Simulation summary

- Y3Ni4Si4 [Immm]: GGA-PBE V/N 16.0 Å^3/atom
- Mg2ZrAg [I4/mmm, #139]: GGA-PBEsol V/N 19.9 Å^3/atom
- CsMg2Cd2As3 [Pmmm, #47]: GGA-PBEsol V/N 26.6 Å^3/atom
- PrTeCl [P4/nmm, #129]: SevenNet-0 (machine-learned potential) E_f -1.90 eV/atom
- rock-salt NaF [Fm-3m, #225], (001)-plane biaxial strain: +1.6%: HSE06@PBE calculated lowest direct bandgap 8.349 eV; vs expt.: unstrained NaF (NaCl structure, Fm-3m): band gap 11.6 eV
- TiWNi2Al4 [Pmm2]: HSE06 hybrid DFT density of states N(E) averaged over approximately EF ± 0.2 eV 0.406 states/eV per atom
- Ga2Al2PAs3 [P3m1, #156], uniaxial strain ∥ [0001]: +2%, transverse dimensions constant: SCAN directionally averaged hole effective mass (harmonic mean) 0.202 mₑ, E_strained − E_unstrained 4.588 meV per atom, σ_uniaxial (tensile > 0) 3.256 GPa
- KCN [Cc], at 0.5 GPa: PET-OMAD-S (machine-learned potential) (remark: doubtful: it relaxed to a cell whose proportions differ from the given one's by over 8%) GH 4.37 GPa, polycrystalline Young's modulus (Hill) 12.04 GPa, Poisson's ratio (Voigt–Reuss–Hill average) 0.378, longitudinal acoustic velocity (polycrystalline average) 3.672 km s⁻¹, vt (polycrystal) 1.625 km s⁻¹, Debye temperature ΘD from the average sound velocity 195.5 K; vs expt.: KCN (NaCl structure, Fm-3m) at ambient pressure: Debye temperature 123 K (from elastic constants, from measured elastic constants)
- Cr6InP [Pm-3], on the lattice of Cr6AlP: HSE06 hybrid DFT bulk modulus B0 316 GPa
- Hf2TiW3C2 [P3m1, #156], (0001)-plane biaxial strain: +0.75%: vdW-DF-cx density of states N(E) averaged over approximately EF ± 0.2 eV 0.963 states/eV per atom
- SrAuBi [I41md, #109]: PET-MAD-S 1.6 (machine-learned potential) V/N 30.9 Å^3/atom; vs expt.: SrAuBi (P63/mmc): volume 28.80 Å³/atom (diffraction)
- UCu2P2O10 [C2/m, #12]: GGA-PBEsol (remark: doubtful) electron effective mass 2.22 mₑ
- VO [P63mc]: WC (remark: doubtful: it includes the strain energy of another functional's geometry) total energy with respect to the R-3m structure -12.61 meV per atom
- CsUAgSe3 [Cmcm, #63]: GGA-PBEsol net magnetization 0.33 μB per atom
- Cs2N3Br [P4/mbm, #127]: r2SCAN meta-GGA E_f -0.87 eV/atom
- V2AlC MAX phase [P63/mmc], +0.75% biaxial strain in the (10-10) plane: GGA-PBEsol density of states N(E) averaged over approximately EF ± 0.2 eV 0.563 states/eV per atom, E_strained − E_unstrained 1.540 meV per atom, average in-plane stress (tensile positive) 2.946 GPa
- MgZrPdHg [F-43m, #216]: GGA-PBEsol V/N 18.5 Å^3/atom
- TaVO4 [Pmn21, #31]: r2SCAN meta-GGA calculated bandgap energy 0.00 eV
- Sr5PbSe6 [P-31m], on the lattice of Sr5PbTe6: GGA-PBEsol bulk modulus B0 18 GPa
- CoIr3 [Pm-3m, #221]: r2SCAN meta-GGA density ρ 19.74 g/cm3, average distance from each atom to its closest neighbor 2.664 Å, cell length a 3.767 Å, average distance from the Co site to its 12 nearest neighbors 2.664 Å
- W2CoIr [Pmma], -2.25% biaxial strain in the (010) plane: PET-MAD-S 1.6 (machine-learned potential) E_strained − E_unstrained 28.16 meV per atom, average in-plane stress (tensile positive) -14.85 GPa
- V8CrMo3 [C2/m, #12], (100)-plane biaxial strain: +0.5%: SCAN+rVV10 density of states N(E) averaged over approximately EF ± 0.4 eV 1.140 states/eV per atom
- Pb2Ge3C [P3m1, #156], at the lattice parameters of Sn2Ge3C: HSE06 hybrid DFT density of states N(E) averaged over approximately EF ± 0.2 eV 0.107 states/eV per atom
- VMo2TaSe8 [P3m1, #156], under uniaxial strain of -1.5% in the [11-20] direction: DFT-LDA net magnetization 0.07 μB per atom